DFT results

According to r²SCAN, AgSCl5 (space group #74) has a r²SCAN energy gap without spin-orbit interaction of 1.15 eV.
At the r²SCAN level, NaSnP (space group #156) shows a r²SCAN energy gap without spin-orbit interaction of 0.94 eV. When NaSnP (P63mc) is measured, the optical gap is 0.95 eV (from a Tauc plot for an indirect gap, at an unstated temperature, by diffuse reflectance).
According to r²SCAN, AgAl5Te8 (space group #111) has a r²SCAN energy gap without spin-orbit interaction of 1.30 eV.
At the r²SCAN level, double perovskite strontium yttrium niobate shows a r²SCAN energy gap without spin-orbit interaction of 3.84 eV. As measured, it has a band gap of 3.9 eV (powder, diffuse reflectance).
According to r²SCAN, BaCuScTe3 (space group #63) has a r²SCAN energy gap without spin-orbit interaction of 0.44 eV.
At the r²SCAN level, Rb4U3SnS12 (space group #229) shows a r²SCAN energy gap without spin-orbit interaction of 0.46 eV.
At the r²SCAN level, ZnInRhO4 (space group #74) shows a r²SCAN energy gap without spin-orbit interaction of 1.11 eV.
According to r²SCAN, CsGeON (space group #29) has a r²SCAN energy gap without spin-orbit interaction of 3.28 eV.
According to r²SCAN, Ba2PdO3 (space group #71) has a r²SCAN energy gap without spin-orbit interaction of 0.29 eV.
At the r²SCAN level, FeAs4 (space group #20) shows a r²SCAN energy gap without spin-orbit interaction of 0.57 eV.
According to r²SCAN, BaCdGeSe4 (space group #40) has a r²SCAN energy gap without spin-orbit interaction of 1.96 eV. As measured, BaCdGeSe4 (orthorhombic) has a band gap of 1.77 eV.
According to r²SCAN, Ba2HfS4 (space group #139) has a r²SCAN energy gap without spin-orbit interaction of 1.15 eV.
According to r²SCAN, Zr2TiO6 (space group #136) has a r²SCAN energy gap without spin-orbit interaction of 2.99 eV.
At the r²SCAN level, Rb3ScS3 (space group C2/m) shows a r²SCAN energy gap without spin-orbit interaction of 2.98 eV.
At the r²SCAN level, Na3Y2ScS6 (space group C2/m) shows a r²SCAN energy gap without spin-orbit interaction of 2.45 eV.
At the r²SCAN level, Na2(SH)(SeH) (space group Pmc21) shows a r²SCAN energy gap without spin-orbit interaction of 3.25 eV.